1. Ag6InSn (space group P4/mmm): MACE-MPA-0 (machine-learned potential) heat of formation -0.03 eV/atom
2. Sc5AlN6 (space group C2/m, monoclinic): r²SCAN (remark: doubtful: it includes the strain energy of another functional's geometry) heat of formation -2.02 eV/atom
3. Li5PS4Cl2 (space group Amm2, orthorhombic): TPSS (remark: doubtful: it includes the strain energy of another functional's geometry) heat of formation -1.26 eV/atom
4. NbMo3Se8 (space group P-6m2): rev-vdW-DF2 heat of formation -0.72 eV/atom
5. PbGeF2I2 (space group R-3m, rhombohedral): LDA (remark: doubtful: it includes the strain energy of another functional's geometry) heat of formation -1.33 eV/atom
6. α-quartz silicon(IV) oxide (space group P3221, trigonal): GGA-PBEsol heat of formation -2.88 eV/atom; vs experiment: formation enthalpy -217.5 kcal/mol (quartz, 298 K)
7. fluorite-type platinum dialuminide (space group Fm-3m, cubic): GGA-PBEsol heat of formation -0.86 eV/atom; vs experiment: formation enthalpy -252 kJ/mol, or -0.8706 eV/atom (quoted from the de Boer and Pretorius compilations)
8. TaSnS2Se2 (space group P-6m2): PET-OMat-S (machine-learned potential) (remark: doubtful: it includes the strain energy of another functional's geometry) heat of formation -0.42 eV/atom
9. Ga2BSb3 (space group P3m1, trigonal): rVV10 (remark: doubtful: it includes the strain energy of another functional's geometry) heat of formation 0.20 eV/atom
10. MnGeO2 (space group P4mm, tetragonal): LDA (remark: doubtful: it includes the strain energy of another functional's geometry) heat of formation -1.29 eV/atom
11. Ca2TiSnO6 (space group Fm-3m, cubic): MACE-MPA-0 (machine-learned potential) heat of formation -2.73 eV/atom
12. Ti2Si3C5 (space group P3m1, trigonal): PET-OMat-S (machine-learned potential) heat of formation -0.17 eV/atom